Calculated properties

We ran DFT-PBEsol on O₉Pb₃SnTi₂ (#123) and found that its formation enthalpy is -2.08 eV/atom.
When alpha-tungsten monoboride is calculated with DFT-PBE, the near-Fermi-level density of states (DOS, window half-width ≈ 0.2 eV) is 0.298 states/eV per atom.
We ran DFT-r2SCAN on CuIr (#221) (remark: doubtful: it includes the strain energy of another functional's geometry) and found that its formation enthalpy is 0.29 eV/atom.
When NbO₅Ta (#26) (-4.5% uniaxial strain along [100], other dimensions held) is calculated with DFT-r2SCAN, the reciprocal of the direction-averaged inverse hole effective mass is 1.615 m0.
When Co₂CrGa (#225) is calculated with AM05, the near-Fermi-level density of states (DOS, window half-width ≈ 0.2 eV) is 1.091 states/eV per atom, the average Fermi velocity is 1.225 10⁵ m/s, the electron spin polarization in an energy window around E_F is 94.07 % and the maximum spin magnetic moment on a single atom is 1.401 Bohr magnetons.
We ran DFT-PBE on zinc-blende gallium phosphide (#216) (+1.6% biaxial strain in the (001) plane) (remark: without LO-TO splitting) and found that its highest Γ-point phonon frequency is 336 1/cm. Experiment gives unstrained GaP (F-43m) a highest zone-centre phonon of 364.8 cm⁻¹ (far-infrared ellipsometry).
We ran DFT-PBEsol on CaIn2Si2 (P4mm) (+0.5% uniaxial strain along [001]) and found that its cell volume per atom is 27.1 A^3/atom.
We ran DFT-PBEsol on PdPt₃Si₂ (#38) (-2% biaxial strain in the (010) plane) and found that its near-Fermi-level density of states (DOS, window half-width ≈ 0.4 eV) is 0.181 states/eV per atom, its energy difference ΔE with respect to the unstrained lattice is 7.390 meV atom⁻¹ and its ⟨σ_∥⟩ (tension positive) is -4.340 GPa.